Computed values

| Compound | Space group | Case | Theory | Remark | Result | experimental value |
|---|---|---|---|---|---|---|
| Cu2FeGeSe4 | I-42m | - | DFT (r2SCAN) | - | compression modulus 68 GPa | - |
| La12In20O47Te | #1 | - | hybrid DFT (HSE06) | - | ΔEf -2.26 eV/atom | - |
| ThAl3 | #194 | - | DFT (r2SCAN) | - | G-modulus 46 GPa; Young's modulus (Y) 118 GPa | - |
| SnWO4 | Pnna | - | DFT (r2SCAN) | - | V/N 13.8 Å^3/atom | volume 13.65 Å³/atom (diffraction) |
| trizinc diarsenate | #14 | (011) surface | DFT (r2SCAN) | - | specific surface energy 0.50 J/m² | - |
| Co24Ni5 | I-43m | - | DFT (r2SCAN) | - | mass per unit volume 9.00 g cm⁻³; energy relative to competing phases 74 meV/atom; cohesion energy 4.65 eV/atom; Fermi-level density of states 0.97 per eV per atom | - |
| UAl2Ge | #123 | - | DFT (r2SCAN) | - | V/N 19.2 Å^3/atom | - |
| ungemachite (K3Na8Fe(NO3)2(SO4)6·6H2O) | - | - | r2SCAN+U+rVV10 | the magnetic order is undecided | highest magnetic moment on any atom 4.05 Bohr magnetons; μ0M 0.07 T; energy change from FM to the most stable non-FM ordering 0.0 meV per magnetic atom | - |
| Ag16Hg8CoSn7Se8S24 | #8 | - | r2SCAN+rVV10 | the magnetic order is undecided | highest magnetic moment on any atom 2.25 Bohr magnetons; μ0M 0.02 T; magnitude of the spin polarisation P at the Fermi energy 81 %; energy change from FM to the most stable non-FM ordering -1 meV per magnetic atom | - |
| Li3Ni4SbO8 | C2/m | - | r2SCAN+rVV10 | - | ΔEf -1.63 eV/atom | - |
| Pb7MgZr8O24 | #1 | - | B3LYP | - | high-frequency dielectric constant 4.81; lowest optical phonon frequency ω_opt(Γ) 26 cm^-1; highest optical phonon frequency for q → 0 including the nonanalytic term 787 cm^-1 | - |
| Y2CrSbO7 | #74 | - | DFT (r2SCAN) | - | V/N 12.0 Å^3/atom | - |